VAs2 [I4/mcm], (213) surface
functional: r2SCAN
surface energy: 0.87 J/m²

Ca₃O(CO₄) [I4/mcm], (112) slab
functional: r2SCAN
remark: may be polar
surface energy: 1.82 J/m²

KAgS [Cmcm]
functional: r2SCAN+rVV10
formation energy: -0.78 eV per atom

In₂Cr₃O₁₂ [P2₁3]
functional: r2SCAN
density: 3.20 g/cm³
energy above competing phases: 5 meV/atom
cohesive energy: 4.69 eV/atom

Ba₁₆AgHf₃O₂₄ [P1̄]
functional: r2SCAN0
calculated band gap: 2.58 eV

strontium metaniobate [Pbcn]
functional: HSEsol
volume: 13.0 Å³ per atom
expt.: SrNb2O6 (P21/c): volume 13.18 Å³/atom (diffraction)

GdSn₂₂SbO₄₈ [Cm]
functional: r2SCAN
remark: the magnetic order is undecided
largest atomic moment: 6.82 μB

NaMo2O5 [P-1]
functional: r2SCAN
bulk modulus: 119 GPa

Pd4Au3In [P4/mmm]
functional: r2SCAN
magnetic moment: 0.00 μB per atom

Mg₁₆ReSb₇N₂₄(100) surface [Pm]
functional: r2SCAN
surface energy: 1.41 J/m²

KCo₄Ga₅ [P4/nmm]
functional: r2SCAN+rVV10
magnetic moment: 0.00 μB per atom

lanthanum dioxide carbonate [C2/c]
functional: HSE06
calculated band gap: 5.48 eV

magnesium hydroxide fluoride(0001) surface [P3̄m1], against: CdTe
functional: r2SCAN+rVV10
semilocal ionisation energy: 8.74 eV
semilocal electron affinity: 2.84 eV

Hf₈O₁₅F₂ [P1̄]
functional: r2SCAN
calculated band gap: 4.68 eV

LaZr₄SbN₂ [Cmcm]
functional: r2SCAN
bulk modulus: 120 GPa

Ti₂TaFe₆AlSi₂ [Immm]
functional: r2SCAN+rVV10
calculated band gap: 0.76 eV

Bi4Ti3O12 [I4/mmm], (101) surface
functional: HSE06, as a correction to r2SCAN
remark: a learned potential puts a cut that couldn't be used 0.13 J/m² lower; the crystal distorts in a learned potential
electron affinity by HSE06: 3.18 eV
ionisation energy by HSE06 at the most stable face: 5.95 eV

Ta2Co2AlGe [P-4m2], (101) surface
functional: r2SCAN
surface energy: 2.21 J/m²

Na2Ra3HgAs2S2 [P-3m1]
functional: r2SCANh
magnetic moment: 0.00 μB per atom

magnesium monoxide [R3̄m]
functional: a fit to the RPA's screening (on r2SCAN's bands)
inverse range of the screening: 1.46 Å⁻¹

MnFeTiSb2(PO4)6 [P1]
functional: r2SCAN+U
remark: the magnetic order is undecided
magnetic moment: 0.26 μB per atom

LuScPd [I4₁/amd]
functional: r2SCAN
formation energy: -0.66 eV per atom

Ba₄MnO₆ [I4/mmm]
functional: r2SCAN
bulk modulus: 93 GPa

ThCd₃P₂Se₂ [R3m]
functional: DD-r2SCANH with spin-orbit coupling
calculated band gap: 2.08 eV